First-principles data

Ba2MnB2O6 [C2/m], no spin | r²SCAN | V/N: 12.1 Å³ per atom
CCl₂F₃I [Cmce, #64], ε_[001] = -2.4%, uniaxial | r2SCAN+D3(BJ) | V/N: 20.9 Å³ per atom
Mg₂CdZnO₄ [Pm, #6] | GGA-PBEsol | orientationally averaged effective hole mass (harmonic average): 1.027 m_0 | Hill-averaged shear modulus G_H: 35.22 GPa | polycrystalline Young's modulus (Hill): 96.31 GPa | Poisson's ratio (Voigt–Reuss–Hill average): 0.367 | aggregate compressional wave velocity V_P: 5.987 km/s
K2CdSiSe4 [I-42m] | MS0 | V/N: 32.6 Å³ per atom
TaTi2S2Se4 [P3m1] | v2-sregTM | density of states N(E) averaged over approximately E_F ± 0.2 eV: 0.370 states/eV per atom
Sn₃Ge₆C [R3m, #160] | r²SCAN | density of states N(E) averaged over approximately E_F ± 0.2 eV: 0.231 states/eV per atom
OI₂ [I4₁/amd, #141], 0.5 GPa | rev-vdW-DF2 | density of states N(E) averaged over approximately E_F ± 0.4 eV: 0.686 states/eV per atom
Ru₃Ni₃Ge₂Si₂ [Cm, #8] | HSE06 | density of states N(E) averaged over approximately E_F ± 0.2 eV: 0.386 states/eV per atom
Fe₃Cu₄ [R3, #146], in the Fe₃Ni₄ lattice | r²SCAN | net spin moment: 1.19 μB per atom
ScGaO₃ [Pmn2₁, #31] | MACE-MPA-0+D3(BJ) (machine-learned potential) | V/N: 11.0 Å³ per atom
antiperovskite Sc₃TlC | GGA-PBEsol | V/N: 18.2 Å³ per atom
SrHfO3 [I4/mcm], on the lattice of SrTiO3 | GGA-PBEsol | total (electronic + ionic) dielectric constant: 77.5; vs measured: unstrained SrHfO3 (Pnma): static permittivity = 31 (ceramic, at 1 MHz)
sigma-Ta2Al [P42/mnm], -2.4% biaxial strain in the (001) plane | r²SCAN | density of states N(E) averaged over approximately E_F ± 0.4 eV: 0.549 states/eV per atom | E_strain: 24.25 meV atom⁻¹ | average of the two in-plane principal stresses (tension taken as positive): -9.984 GPa
lanthanum bismuthide (LaBi) [P4/mmm, #123], 6 GPa | HSE06 | density of states N(E) averaged over approximately E_F ± 0.2 eV: 0.426 states/eV per atom
W₂TiMoS₈ [P3m1, #156], (0001)-plane biaxial strain: +1.6%, cell clamped out of plane | rev-vdW-DF2 | E_strain: 7.540 meV atom⁻¹ | average of the two in-plane principal stresses (tension taken as positive): 4.016 GPa
LiTaRhTl [F4̄3m, #216] | EV93 (remark: doubtful) | orientationally averaged effective hole mass (harmonic average): 0.454 m_0
InAl₃NAs₃ [Pmm2, #25] | BEEF-vdW | V/N: 20.7 Å³ per atom
LiCoC2O6 [R-3] | HSE06 | lowest optical-branch frequency at the BZ center (negative for an imaginary mode): 246.3 cm-1
AgAlPbO₄ [I4̄, #82] | GGA-PBEsol | theoretical band-gap energy: 0.00 eV
Mg₃RuPd₂Si₃ [P6̄2m, #189] | HSE06 (remark: doubtful: it includes the strain energy of another functional's geometry) | formation energy from the elements: -0.57 eV atom⁻¹
Tl₃Bi₃Te₅Se [Cm, #8] | PET-OMAD-S (machine-learned potential) | V/N: 33.2 Å³ per atom
TiPt₈ [I4/mmm, #139], ε_[110] = -1%, uniaxial | r²SCAN | V/N: 15.2 Å³ per atom; vs measured: unstrained TiPt8 (I4/mmm): volume = 14.96 Å³/atom (diffraction)
V₂MoO₈ [Cmm2, #35], ε_[100] = -1.5%, uniaxial | evGW0@PBEsol | theoretical band-gap energy: 2.54 eV
SnPtS2Te2 [Imm2], +2% uniaxial strain along [010] | r²SCAN | V/N: 26.9 Å³ per atom